With r²SCAN, we obtain for GeBi2Sb2Te7 [P-3m1] an effective mass of electrons of 0.09 m0.

Calculations on an isolated sheet of FeTaSe4 (+1.2% uniaxial strain along a shortest lattice vector) with GGA-PBEsol yield a D(E) averaged from about 0.2 eV below to about 0.2 eV above E_F of 0.293 states/eV per atom.

With GGA-PBEsol, we obtain for rock-salt NbC a bulk modulus B of 322 GPa. Experimentally, it has a bulk modulus of 281 GPa (powder, synchrotron X-ray diffraction in a diamond anvil cell to 38 GPa).

With GGA-PBEsol, we obtain for ordered Ge0.1Si0.9 [R3m, no. 160] (-0.8% uniaxial strain along [0001]) a mean transverse normal strain of 0.146 %.

Calculations on Hf4CN3 [I4/mmm, no. 139] (at 12 GPa) with BLYP yield a D(E) averaged from about 0.2 eV below to about 0.2 eV above E_F of 0.247 states/eV per atom.

With MACE-MPA-0 (machine-learned potential), we obtain for Hg2Nb2O7 pyrochlore (+1% biaxial strain in the (001) plane) a total energy per atom referenced to zero strain of 1.695 meV/atom and a mean in-plane stress σ_∥ (positive = tensile) of 1.943 GPa.

Calculations on Pd2NiB3 [Cmcm] (+3% uniaxial strain along [010]) with CHGNet 0.3.0 (machine-learned potential) yield a total energy per atom referenced to zero strain of 2.058 meV/atom and a uniaxial normal stress (compression negative) of 2.337 GPa.

Calculations on RhCo [R-3m, no. 166] with LDA (remark: not the ground state) yield a crystal density of 11.41 g/cm³, an average nearest-neighbor distance of 2.531 angstrom, a cell parameter a of 2.576 angstrom, a c-axis lattice parameter of 12.29 angstrom and a d_min(Rh–any atom) of 2.531 angstrom.

Calculations on PdIn2 [R3m] with PW91 yield a D(E) averaged from about 0.2 eV below to about 0.2 eV above E_F of 0.424 states/eV per atom and an average v_F of 7.519 10⁵ m/s.

Calculations on Ca2OCl2 [Cmmm] with GGA-PBEsol yield a ΔE_f of -2.51 eV per atom.

Calculations on NiSi2 [Fm-3m, no. 225] with r²SCAN yield an atomic volume of 13.0 Å³ per atom. In the lab, NiSi2 (Fm-3m) shows a volume of 13.17 Å³/atom (diffraction).

With PET-MAD-S 1.6+D3(BJ) (machine-learned potential), we obtain for ordered SnS1.75Se0.25 [P3m1, no. 156] a bulk modulus B of 40 GPa.

Calculations on MnGe3Te4 [Cmmm, no. 65] with GGA-PBE yield a net magnetic moment μ of 0.62 Bohr magnetons per atom.

Calculations on K2NaAlF6 [Fm-3m] (-1% biaxial strain in the (111) plane) with r²SCAN yield a total energy per atom referenced to zero strain of 0.880 meV/atom and a mean in-plane stress σ_∥ (positive = tensile) of -1.086 GPa.

With GFN1-xTB (tight binding), we obtain for Ge4SnC3 [P3m1, no. 156] a D(E) averaged from about 0.2 eV below to about 0.2 eV above E_F of 0.132 states/eV per atom.

Calculations on Ti3VSi2Ge2 [Pmmm, no. 47] (-1.6% biaxial strain in the (001) plane) with GGA-PBE yield an atomic volume of 14.8 Å³ per atom.

With r²SCAN, we obtain for PdPtTe2 [P-3m1, no. 164] (remark: doubtful: it includes the strain energy of another functional's geometry) a ΔE_f of -0.29 eV per atom.

Calculations on B1 NaF with HSEsol+SOC yield a theoretical smallest direct gap of 8.375 eV. When it is measured, the band gap is 11.5 eV.

Calculations on MgSiN2 [R3m, no. 160] with PET-OMAD-S (machine-learned potential) (remark: without LO-TO splitting) yield a highest Γ-point phonon frequency of 1029 cm⁻¹. In experiments on MgSiN2 (wurtzite-derived orthorhombic, Pna21), the highest zone-centre phonon is 1026 cm⁻¹ (powder, Raman).

Calculations on ordered Cd0.5Zn0.5Sc2O4 [F-43m, no. 216] with GGA-PBEsol yield a static k value of 16.7.

Calculations on Cs2SiCl2F4 [I4/mmm] (+0.5% biaxial strain in the (110) plane) with vdW-DF-C09 yield an atomic volume of 20.4 Å³ per atom.

Calculations on Mg2FeGaO5 [Ima2, no. 46] with PBE+U yield a net magnetic moment μ of 0.00 Bohr magnetons per atom.

With r²SCAN+rVV10, we obtain for B2 IrAl [Pm-3m, no. 221] an average v_F of 4.252 10⁵ m/s, a Hill-averaged shear modulus G_H of 113.1 GPa, a modulus of elasticity (Hill average) of 295.9 GPa, a second-order elastic constant C11 of 359.0 GPa, a second-order elastic constant C12 of 206.0 GPa and a second-order elastic constant C44 of 147.0 GPa.

With WC, we obtain for an isolated sheet of MoReS4 (+1.6% biaxial strain in its plane) a D(E) averaged from about 0.2 eV below to about 0.2 eV above E_F of 0.588 states/eV per atom.